| crystal | space group | system | functional | remark | result | measured |
|---|---|---|---|---|---|---|
| Y2SrO4 | No. 227 | - | r2SCAN | - | hole effective mass (harmonic mean over directions) 1.545 m₀; isotropic shear modulus μ (Hill approximation) 41.00 GPa; VRH-averaged elastic modulus E 110.2 GPa; stiffness matrix element C11 150.6 GPa; stiffness matrix element C12 100.5 GPa; stiffness matrix element C44 57.00 GPa | Y2SrO4 (CaFe2O4 type, orthorhombic, Pnma): Young's modulus = 162 GPa (ceramic, 298 K, about 99% dense, ultrasonic pulse-echo); Y2SrO4 (Pnma): shear modulus = 64 GPa (polycrystal, 99% dense, ultrasonic pulse-echo) |
| (010) Ni5Pt6P surface | No. 71 | 10.4 Å film | BEEF-vdW | doubtful: it includes the strain energy of another functional's geometry | surface formation energy 2.08 J m-2 | - |
| Mg4Pb4S7Se | C2/m | neutral Pb vacancy (site 2 of 2), 32-atom cell, from the pure elements | PBEsol | - | formation energy 2.10 eV | - |
| NiPtSi2 | No. 11 | - | PBEsol | - | calculated Eg 0.00 eV | - |
| (110) AlAg2Y3 surface | No. 123 | 5.0 Å film | SOGGA | - | density of states within about 0.2 eV of the Fermi energy 1.387 states/eV per atom | - |
| HfV2O6 | C2/m | - | PBEsol | - | mean atomic volume 13.7 Å^3/atom | - |
| CsCl-type RuSi | - | Si-site In, 1 in 16 | PBEsol | - | substitution energy E_sub 2.16 eV | - |
| Hf4C2SbTe | No. 187 | C-site B, 1 in 8 | HSE06 | - | substitution energy E_sub 0.37 eV | - |
| (010) Mo2VNbB4 surface | No. 38 | 6.3 Å film | r2SCAN | - | surface formation energy 4.01 J m-2 | - |
| Nb6WPt | I4/mmm | (100) surface, 9.2 Å film | r2SCAN | - | vacuum work function 4.38 eV | - |
| InAuMgTe3 | No. 1 | - | GW (G₀W₀@r2SCAN) | - | calculated Eg 0.57 eV | - |
| Pb2CdS3 | Imm2 | (100) surface, 4.2 Å film | LDA | - | ionization potential (IP) 5.24 eV | - |
| As2OSeS | C2/m | - | LDA | - | hole effective mass (harmonic mean over directions) 0.611 m₀ | - |
| MnTaTe2 | - | neutral vacancy on the Mn sublattice in a sheet, 32-atom cell | HSE06 | doubtful | vacuum work function 4.31 eV | - |
| RhTa | No. 129 | neutral interstitial O atom, 32-atom cell | LDA | - | density of states within about 0.4 eV of the Fermi energy 0.809 states/eV per atom | - |
| Hf5Ge3 | No. 193 | Ge-site vanadium, 1 in 12 | r2SCAN+SOC | doubtful: it includes the strain energy of another functional's geometry | substitution energy E_sub 2.48 eV | - |